When Ge2 Nb1 V2 W1 (No. 99) is calculated with PET-MAD-S 1.6 (machine-learned potential) (remark: doubtful: the cell is unstable against strain in DFT), the elastic stiffness coefficient c44 is 84.03 GPa and the Voigt-Reuss-Hill Poisson ratio ν_VRH is 0.387.
We ran HSE on TiNi2 (Fd-3m) (+1.6% uniaxial strain along [001], other dimensions held) and found that its calculated E_gap is 0.00 eV.
We ran r²SCAN on Bi1 Cu1 O8 W2 (No. 1) and found that its V/N is 13.3 Å³/atom. Experimentally, it has a volume of 13.12 Å³/atom (diffraction).
When CaCd2Zn2Te5 (Imm2) is calculated with GGA-PBEsol (remark: without LO-TO splitting), the ω_max(Γ) is 235 cm⁻¹.
We ran LDA (VWN) on Ti2Ge (I4/mmm) and found that its DOS within ~0.2 eV of EF is 0.971 states/eV per atom.
When Ga2Al2Sb3P7 (Imm2) is calculated with SevenNet-0 (machine-learned potential), the formation energy is -0.21 eV atom⁻¹.
When Ca1 Mg5 Se6 (No. 12) (+1% biaxial strain in the (100) plane) is calculated with r²SCAN, the ε(0) is 18.9.
When rhombohedral Bi2Te3 (R-3m) (at 6 GPa) is calculated with rVV10, the V/N is 32.0 Å³/atom. Experimentally, Bi2Te3 (R-3m) at ambient pressure has a volume of 33.87 Å³/atom (diffraction).
When CsLiSe (P4/nmm) is calculated with DFT-LDA, the formation energy is -1.39 eV atom⁻¹.
When MgHg5S5Se (Cm) is calculated with GGA-PBEsol, the Debye temperature from elastic wave velocities is 170.7 K.
When Cs2 Li1 Na1 S2 (No. 115) is calculated with HSE, the calculated minimum direct band gap is 3.619 eV.
We ran SevenNet-l3i5+D3(BJ) (machine-learned potential) on Ag1 Al1 Ga4 Te8 (No. 111) and found that its lowest q = 0 optical phonon frequency ν_opt (minus sign if imaginary) is 38.88 cm⁻¹.
When Al1 In3 N3 Sb1 (No. 25) is calculated with GGA-PBEsol, the lowest q = 0 optical phonon frequency ν_opt (minus sign if imaginary) is 69.33 cm⁻¹.
When As4 Se3 (No. 166) (at 4.5 GPa) is calculated with vdW-DF-cx, the V/N is 21.6 Å³/atom.
We ran HSE on Al2 As1 B2 P3 (No. 156) (+3% shear strain between [0001] and [11-20]) and found that its calculated E_gap is 0.65 eV.
When Cd4 Hg2 S1 Te5 (No. 156) (-1% biaxial strain in the (0001) plane) is calculated with PET-OMAD-S (machine-learned potential), the lowest q = 0 optical phonon frequency ν_opt (minus sign if imaginary) is 14.95 cm⁻¹.